Computed values

B20 CoSi (space group P213), bismuth replacing cobalt, 1 in 16 | r²SCAN | energy of substitution: 8.59 eV
CdSnSiO5 (space group C2/c), In substituting for Si, 1 in 4 | HISS | theoretical largest E_g near the Fermi energy: 2.344 eV | theoretical energy gap between occupied and unoccupied states: 1.995 eV | total magnetization of the cell: 1 μB | largest single-site spin moment (m_max): 0.457 μB
VTa4HfC4 (space group P2/m), nitrogen replacing carbon (next to 2 Hf, 3 Ta and 1 V), 1 in 16 | PBEsol | energy of substitution: -1.34 eV
Zn2Ni9Ta (space group P4/mmm), magnesium replacing zinc, 1 in 8 | PBEsol | mean density of states in a window of roughly ±0.4 eV centred on E_F: 0.967 states/eV per atom | spin polarisation near the Fermi level: -27.77 % | total magnetization of the cell: 7.089 μB | largest single-site spin moment (m_max): 0.411 μB
Cu2Sb3 (space group R-3c), (10-11) surface, 11.2 Å film | OFR2 (remark: doubtful: it includes the strain energy of another functional's geometry) | E_surf: 0.61 J/m²
CoSc4Sb (space group C2/c), (010)-oriented surface, 12.2 Å film | HSE06 | work function: 3.38 eV
NaCaLaF6 (space group P3), neutral F vacancy (next to 2 Ca, 8 F, 1 La and 1 Na), 27-atom cell, from the pure elements | PBEsol | formation energy E_f: 6.45 eV
PdSrP (space group P-6m2), neutral strontium-site vacancy, 24-atom cell | HSE06 | mean density of states in a window of roughly ±0.4 eV centred on E_F: 0.424 states/eV per atom
PbCoO6At (space group P312), neutral hydrogen interstitial, 27-atom cell, from the pure elements | r2SCAN+rVV10 | formation energy E_f: 2.34 eV
Ni8Ca (space group I4/mmm), neutral nitrogen interstitial, 27-atom cell, from the pure elements | PBEsol | formation energy E_f: -0.51 eV
NiPdCo4 (space group P3m1) | PBEsol | bulk modulus B: 231 GPa
ZnPdSr2 (space group R3m), neutral antisite zinc on the palladium sublattice, 28-atom cell, from the pure elements | PBEsol | formation energy E_f: 1.06 eV
NbAlSc2O7 (space group Cm), neutral antisite niobium on the scandium sublattice, 33-atom cell | DSH | theoretical largest E_g near the Fermi energy: 3.892 eV | theoretical energy gap between occupied and unoccupied states: 3.149 eV | total magnetization of the cell: 2 μB | largest single-site spin moment (m_max): 1.129 μB
IrZrSb (space group P-42m) | PBEsol | atomic volume: 21.3 A^3/atom
SnMnSe4 (space group P2/m), 2D sheet, 2 layers | r²SCAN | mean density of states in a window of roughly ±0.2 eV centred on E_F: 0.159 states/eV per atom | spin polarisation near the Fermi level: 35.79 % | largest single-site spin moment (m_max): 3.401 μB
powellite (MoCaO4), vanadium replacing calcium, 1 in 8 | r²SCAN | theoretical largest E_g near the Fermi energy: 2.391 eV | theoretical energy gap between occupied and unoccupied states: 0.907 eV [measured: undoped MoCaO4 (tetragonal scheelite, I41/a): band gap = 4.5 eV (single crystal, optical absorption)]